Simulation summary

Formula, Space group, System, Functional, Remark, Result, experiment
ILiSe3, No. 173, -, PBEsol+D3, -, lowest optical phonon at the zone centre (negative if imaginary) 23.39 cm⁻¹, -
boron nitride, No. 216, -, WC, -, hole mass (harmonic mean over directions) 0.531 m_e, -
ZrSiC2, R3m, -, PBEsol, -, calculated band gap 0.94 eV, -
ruthenium dioxide, No. 136, +0.5% [110] uniaxial strain, r2SCAN, -, "density of states within about 0.2 eV of the Fermi level 0.491 states/eV per atom; Drude plasma energy (mean over directions) 3.452 eV; resistivity times mean free path, ρλ (mean over directions) 13.76 10⁻¹⁶ Ω m²; energy relative to the unstrained cell 0.364 meV/atom; uniaxial stress, positive in tension 2.279 GPa", "unstrained RuO2 (P42/mnm): plasma energy 5.22 eV (Drude term of Drude-Lorentz fit, bulk)"
ordered Cs0.75Rb0.25I, No. 221, -, PET-OMAD-S (machine-learned potential), -, transverse speed of sound in a polycrystal 1.024 km/s; elastic Debye temperature 90.28 K, -
α-titanium, -, "(0001) plane strained biaxially by +3%, remaining dimensions unchanged", PW91, -, "density of states within about 0.2 eV of the Fermi level 1.167 states/eV per atom; mean Fermi velocity 2.577 10⁵ m/s; Drude plasma energy (mean over directions) 3.756 eV; Drude plasma energy (in the basal plane) 3.813 eV; Drude plasma energy (along c) 3.639 eV; resistivity times mean free path, ρλ (mean over directions) 11.84 10⁻¹⁶ Ω m²", unstrained Ti (P63/mmc): plasma energy 2.52 eV (Drude fit by eye to infrared optical constants)
BiCl6Cs2Li, No. 225, -, r2SCAN, -, density 3.884 g/cm³; mean distance to the nearest neighbour 2.831 Å; lattice constant a 10.59 Å; mean distance from the Li site to its 6 nearest neighbours 2.587 Å, -
Al2IrRh, No. 156, -, PBEsol, -, formation energy -0.32 eV/atom, -
D022 TaAl3, I4/mmm, -, vdW-DF2, doubtful: it includes the strain energy of another functional's geometry, formation energy -0.29 eV/atom, formation enthalpy -26.1 kcal/mol (298 K)
AgCuSn, No. 216, -, r2SCAN, -, calculated band gap 0.00 eV, -
Pb3Se2Te, P-3m1, -, PBEsol, doubtful, hole mass (harmonic mean over directions) 0.102 m_e, -
NaCl-type calcium selenide, -, ε_biax = -1% in the (001) plane, GW (G₀W₀@PBEsol), -, calculated band gap 3.46 eV, "unstrained CaSe (NaCl structure, Fm-3m): band gap 3.85 eV (2 K, indirect, X-Gamma)"
ordered LiZnAs0.5P0.5, No. 115, -, PET-OMAD-S (machine-learned potential), -, bulk modulus 62 GPa, -
δ′-niobium nitride, -, -, PET-MAD-S 1.6 (machine-learned potential), -, elastic constant C44 172.2 GPa; Poisson's ratio (Hill average) 0.198; longitudinal speed of sound in a polycrystal 7.603 km/s; transverse speed of sound in a polycrystal 4.665 km/s; elastic Debye temperature 695.2 K, "NbN (hexagonal epsilon-NbN, P63/mmc): Poisson's ratio 0.272 (ceramic, 300 K, ultrasonic interferometry), longitudinal speed of sound 8.77 km/s (ceramic, 300 K, ultrasonic interferometry), transverse speed of sound 4.91 km/s (ceramic, 300 K, ultrasonic interferometry), Debye temperature 738 K (ceramic, 300 K, from elastic constants, ultrasonic interferometry)"
MoN2Ti, No. 44, ε_biax = -1.6% in the (001) plane, r2SCAN, -, longest distance from Ti to its first shell of neighbours 2.162 Å; strain normal to the (001) plane 0.751 %, -
Cd2ZnTe3, I-4m2, -, PET-OMAD-S (machine-learned potential), -, volume 32.1 Å³/atom, -
ordered Ga0.5Al0.5N, No. 156, ε_biax = +1% in the (0001) plane, PBEsol, -, volume 11.1 Å³/atom, -
B2 CoGa, -, -, PBEsol, without LO-TO splitting, highest zone-center phonon 244 cm-1, -
MgZn2Te3, I-4m2, -, PBEsol, -, density 5.010 g/cm³; mean distance to the nearest neighbour 2.663 Å; lattice constant a 4.368 Å; lattice constant c 18.68 Å; mean distance from the Zn site to its 4 nearest neighbours 2.642 Å, -
PdRh, No. 123, -, PET-OMAD-S (machine-learned potential), -, transverse speed of sound in a polycrystal 2.874 km/s; elastic Debye temperature 397.6 K, -
BaGeHSc, No. 187, -, MS2, -, volume 22.7 Å³/atom, -
AlAs2In2Sb, No. 119, -, PBEsol, -, elastic constant C44 33.14 GPa; Poisson's ratio (Hill average) 0.294; Vickers hardness (empirical estimate) 3.909 GPa; longitudinal speed of sound in a polycrystal 4.143 km/s; transverse speed of sound in a polycrystal 2.236 km/s; elastic Debye temperature 244.1 K, -
zinc blende gallium nitride, No. 216, -, PBE, -, calculated band gap 1.45 eV, "band gap 3.3 eV (zincblende, 0 K, direct)"
Heusler InPd2Sc, No. 225, -, LDA, -, lowest optical phonon at the zone centre (negative if imaginary) 99.96 cm⁻¹, -
CaF2, Fm-3m, at 4 GPa, PET-OMat-S (machine-learned potential), -, volume 13.4 Å³/atom, "CaF2 (Fm-3m) at ambient pressure: volume 13.50 Å³/atom (100 K, diffraction)"
zinc-blende BP, F-43m, -, PBEsol, -, lattice constant a 4.521 Å; density 3.003 g/cm³; mean distance to the nearest neighbour 1.958 Å; shortest distance from B to another atom 1.958 Å, "a = 4.538 Å (zinc blende, single crystal, 100 K, single-crystal XRD), density 2.89 g/cm³ (sphalerite, 300 K, pycnometry)"
L10 PdPt, -, -, r2SCAN, -, volume 15.1 Å³/atom, -
ordered Sc0.5In0.5N, No. 129, -, HSE06, -, calculated smallest direct gap 1.694 eV, -
KS3Ta, No. 221, -, PBEsol, -, volume 22.3 Å³/atom, -
ordered Cd0.5Zn0.5Te, No. 115, -, PET-OMAD-S (machine-learned potential), -, elastic constant C44 23.76 GPa; Poisson's ratio (Hill average) 0.324; longitudinal speed of sound in a polycrystal 3.381 km/s; transverse speed of sound in a polycrystal 1.726 km/s; elastic Debye temperature 183.3 K, -
InGaN2, R3m, -, PBEsol on HSE06 bands + spin-orbit coupling, -, "hole mobility at 300 K (in the basal plane) 112.4 cm²/(V s); hole mobility at 300 K (along c) 34.62 cm²/(V s); hole mobility at 300 K (along the stress) 34.62 cm²/(V s); hole mobility at 300 K (across the stress, on average) 112.4 cm²/(V s)", -
tetragonal zirconia, -, +2% [110] uniaxial strain, GW (G₀W₀@LDA), -, calculated smallest direct gap 5.684 eV, "ZrO2 (tetragonal, P42/nmc): smallest direct gap 5.87 eV (film, nanostructure, 5 nm layers in Al2O3 nanolaminate, Al2O3 absorption subtracted, optical transmission and reflection)"